Computed values

Calculations on Ca3P4 (Fdd2) with HSE06@PBE yield a calculated lowest direct bandgap of 1.797 eV. Calculations on Al2AsGaSb2 (P3m1) with hybrid DFT (HSE06) yield a calculated lowest direct bandgap of 0.649 eV. Calculations on diamond-cubic germanium (Fd-3m) with DFT (r2SCAN) yield a calculated lowest direct bandgap of 0.357 eV. With DFT (r2SCAN), we obtain for CuPt-ordered AlAs2Ga (at a pressure of 0.5 GPa) a calculated lowest direct bandgap of 1.366 eV. With HSE06@PBE, we obtain for Cd2BiTaO6 (R-3) (-3% biaxial strain in the (0001) plane) a calculated lowest direct bandgap of 3.262 eV. Calculations on alpha-Ga4GeO8 (C2/m) with PBE0@PBE yield a calculated lowest direct bandgap of 4.838 eV. Calculations on Y2InGaO6 (R3) (at 4 GPa) with DFT (r2SCAN) yield a calculated lowest direct bandgap of 3.729 eV. With HSE06@PBE, we obtain for SiGe5N8 (Pm) (+1.6% biaxial strain in the (001) plane, other dimensions held) a calculated lowest direct bandgap of 3.680 eV. Calculations on Al2GaInS6 (R3) with HSE06@PBE yield a calculated lowest direct bandgap of 2.381 eV. With HSE06@PBE, we obtain for GaTe (gallium telluride) (R3m) a calculated lowest direct bandgap of 1.266 eV. When GaTe (P63/mmc) is measured, the smallest direct gap is 1.45 eV (film, optical transmission). With DFT (r2SCAN), we obtain for C5Si4Sn (I-4) a calculated lowest direct bandgap of 2.495 eV. Calculations on AlInN2 (P3m1) (uniaxial strain ∥ [0001]: +1.5%) with GW (G0W0@PBE) yield a calculated lowest direct bandgap of 1.618 eV. In the lab, Al0.5In0.5N (alloy, wurtzite, P63mc) shows an optical gap of 2.56 eV (film, sputtered on sapphire, degenerate n-type 10^20-10^21 cm-3, Burstein-Moss shifted). Calculations on Ge3O8Si (C2) (ε_biax = -1.6% in the (010) plane) with HSE06@PBE yield a calculated lowest direct bandgap of 5.506 eV. Calculations on zinc-blende indium phosphide (+2% biaxial strain in (001), no Poisson relaxation) with HSE06@PBE yield a calculated lowest direct bandgap of 0.741 eV. Experimentally, unstrained InP (zincblende, F-43m) has a band gap of 1.42 eV. With DFT (PBE), we obtain for Ta2O5 (tantalum pentoxide) (I4/mmm) a calculated lowest direct bandgap of 1.709 eV. Experimentally, Ta2O5 (Amm2) has a band gap of 4.0 eV (powder, diffuse reflectance). With DFT (r2SCAN), we obtain for GeO4Ti (P312) (with the lattice vectors of GeSiO4) a calculated lowest direct bandgap of 4.849 eV. With DFT (PBE), we obtain for NaHZr2O5 (Cm) (on the lattice of NaHTi2O5) a calculated lowest direct bandgap of 2.144 eV. Calculations on AgLiP2S6 (C2) (-1.5% biaxial strain in (010), no Poisson relaxation) with DFT (PBEsol) yield a calculated lowest direct bandgap of 1.510 eV. Calculations on α-NaOH (Cmcm) with SCAN yield a calculated lowest direct bandgap of 3.369 eV. Calculations on FeO3Sb (R3c) (AFM stacking of FM (0001) layers) with DFT (LDA) (remark: doubtful) yield a calculated lowest direct bandgap of 0.534 eV. Calculations on Cd2PbTe3 (Imm2) with hybrid DFT (HSE06) yield a calculated lowest direct bandgap of 2.158 eV. With AM05, we obtain for Au2BiO4Sc (P-3m1) a calculated lowest direct bandgap of 1.876 eV. With hybrid DFT (HSE06), we obtain for 4H-ZnS (P63mc) (-1.5% biaxial strain in the (0001) plane) a calculated lowest direct bandgap of 3.221 eV. In the lab, unstrained ZnS (4H, P63mc) shows a band gap of 3.85 eV. With GW (G0W0@PBEsol), we obtain for O7ScSi2Y (C2) (ε_biax = +3% in the (010) plane) a calculated lowest direct bandgap of 7.171 eV. Calculations on PbSe2Te2Zn3 (Pm) with HSE06@PBE yield a calculated lowest direct bandgap of 1.677 eV. Calculations on Mg2SSe (P-4m2) (uniaxial strain ∥ [001]: +0.8%) with GW (G0W0@PBE) yield a calculated lowest direct bandgap of 4.257 eV. Calculations on GeO4Si (P2_1) with hybrid DFT (HSE06) yield a calculated lowest direct bandgap of 5.739 eV. Calculations on GaN (P63/mmc) with GW (G0W0@PBEsol) yield a calculated lowest direct bandgap of 2.862 eV. In experiments on GaN (2H, P63mc), the band gap is 3.39 eV (direct). Calculations on AgBiO2 (C2/m) (+2.4% uniaxial strain along [001], other dimensions held) with HSE06@PBE yield a calculated lowest direct bandgap of 3.138 eV. Calculations on Br5Cl3Zr2 (P1) (ε_biax = -2.4% in the (010) plane) with PBE0@PBE yield a calculated lowest direct bandgap of 4.912 eV. With DFT (PBEsol), we obtain for ZrTiO4 (C2/m) a calculated lowest direct bandgap of 3.424 eV. When ZrTiO4 (alloy, Pbcn) is measured, the band gap is 3.65 eV (diffuse reflectance at room temperature). Calculations on AsGa3P2 (P3m1) with hybrid DFT (HSE06) yield a calculated lowest direct bandgap of 2.004 eV.